Simulation summary

| Crystal | Symmetry | System | Functional | Remark | Electron affinity [eV] | experiment |
|---|---|---|---|---|---|---|
| (0 0 1) zirconium germanate surface | I4₁/a, tetragonal | 13.2 Å film | PBEsol | - | 3.65 | - |
| (11-20) CdHgS₂ surface | R3m, rhombohedral | 4.1 Å film | PBE | - | 4.05 | - |
| (11-20) ScGaN₂ surface | P3m1, trigonal | 10.1 Å film | HSE06 | - | 2.03 | - |
| ZrI2 | Pmn21 | sheet, 1 layer | LDA | - | 3.69 | - |
| Sb2Te3 | R-3m | sheet, 3 layers | PBE+D3(BJ) | - | 4.29 | - |
| (1 0 0) LiC surface | Immm, orthorhombic | 5.4 Å film | r2SCAN | - | 2.40 | - |
| (1 0 0) In₄GaPAs₄ surface | I-4m2, tetragonal | 4.2 Å film | HSE06 | - | 3.54 | - |
| (11-20) SnGe₃ surface | P3m1, trigonal | 6.2 Å film, hydrogen-capped | r2SCAN | - | 3.08 | - |
| InGaSe₂ | Cm, monoclinic | two-dimensional crystal, 1 layer | r2SCAN+rVV10 | doubtful | 3.54 | - |
| SnGeSb4Se8 | Cm | sheet, 1 layer | HSE06@PBE | doubtful: the step to a band edge, which was taken from another method's bands, may not hold here | 5.23 | - |
| (11-20) CuPt-ordered GaAlAs₂ surface | R3m, rhombohedral | 8.0 Å film | PBEsol | - | 4.21 | - |
| HfPtS₄ | P2/m, monoclinic | two-dimensional crystal, 1 layer | PW91 | doubtful: the cell's symmetry or starting geometry may have kept it from a lower structure | 5.25 | - |
| AlIn7Ga4Te2Se10 | - | sheet | PBE | doubtful | 4.27 | - |
| Ga5PAs2Sb2 | R3m | (11-20) surface, 6.2 Å film | LDA | - | 4.84 | - |
| SnSiO4 | I-4 | (100) surface, 13.1 Å film | r2SCAN | - | 5.16 | - |
| Sn₃GeS₄Se₄ | P3m1, trigonal | two-dimensional crystal, 2 layers | PBE+D3(BJ) | doubtful | 5.81 | - |
| GeSnO4 | P21/c | (001) surface, 10.3 Å film | revPBE | - | 5.90 | - |
| Bi₂InSbTe₆ | - | two-dimensional crystal | LDA | doubtful | 4.99 | - |
| Ga₂TeSe | R3m, rhombohedral | two-dimensional crystal, 1 layer | revPBE+D3(BJ) | doubtful | 3.66 | - |
| Pb2SnCd2S5 | R3m | (11-20) surface, 8.0 Å film | HSE03 | - | 3.27 | - |
| (10-10) alpha-gallium nitride surface | - | 13.8 Å film | LDA | - | 4.41 | electron affinity 4.06 eV ((10-10) face, scanning tunnelling spectroscopy in vacuum) |
| ScBiSSeTe | - | sheet | PBEsol | doubtful | 4.99 | - |
| SnGe | Imm2 | (010) surface, 7.2 Å film, hydrogen-capped | HSE06 | - | 4.23 | - |
| (0 1 0) alpha-ScHO₂ surface | - | 6.5 Å film | PBE | - | 2.00 | - |